Formula  Symmetry  Functional  Remark  ΔH_f [eV/atom]  expt.
AgGaOS  R3m  DFT-LDA  doubtful: it includes the strain energy of another functional's geometry  -0.8  -
RuTiCo2Si8  Pmm2  AM05  doubtful: it includes the strain energy of another functional's geometry  -0.5  -
GaIn4Sb3As2  Imm2  SCAN  doubtful: it includes the strain energy of another functional's geometry  -0.2  -
ordered Zr0.5Ti0.5Si  Pmmn  optB88-vdW  -  -0.5  -
ReMoW2Se8  P3m1  LAK  doubtful: it includes the strain energy of another functional's geometry  -0.4  -
SnPbTl2ICl5  Pmmm  rSCAN  doubtful: it includes the strain energy of another functional's geometry  -1.0  -
ordered In0.5Ga0.5Sb  P3m1  DFT (PBE)  -  -0.1  -
AlGa3P2As2  Cm  r2SCAN meta-GGA  doubtful: it includes the strain energy of another functional's geometry  -0.5  -
GePb7  P-43m  PW91  -  0.3  -
Ta2Zn2O7  C2/m  vdW-DF2  -  -2.7  -
Zr2Pb3S7  I4/mmm  DFT (PBE)  doubtful: it includes the strain energy of another functional's geometry  -0.8  -
InLi  Pm-3m  r2SCAN meta-GGA  -  -0.4  -
Ir3Fe3AsP2  Pm  DFT-LDA  doubtful: it includes the strain energy of another functional's geometry  -0.2  -
GeCd2Zn5O8  P3m1  DFT (PBEsol)  -  -1.2  -
Sn3MgO4  Amm2  PBE+D3(BJ)  -  -1.6  -
TaRe  Cmmm  DFT (PBE)  -  -0.2  -
NbZrO4  R-3m  r2SCAN meta-GGA  doubtful: it includes the strain energy of another functional's geometry  -3.1  -
ZnPb2SeTe2  I4mm  DFT-LDA  doubtful: it includes the strain energy of another functional's geometry  -0.3  -
YLu  P-6m2  MACE-MPA-0 (machine-learned potential)  -  0.0  -
LiFeO2  Fd-3m  PBE+U  -  -2.0  LiFeO2 (alloy, Fm-3m): formation enthalpy -750.7 kJ/mol (solution calorimetry)
Sc2YN3  Immm  SCAN  doubtful: it includes the strain energy of another functional's geometry  -2.1  -
NbLaO4  Cmmm  RPBE  doubtful: it includes the strain energy of another functional's geometry  -2.8  -
GaNi2BaSi  I4mm  DFT (PBE)  -  -0.4  -
ZrZnO2Se  P4/mmm  DFT (PBE)  doubtful: it includes the strain energy of another functional's geometry  -1.7  -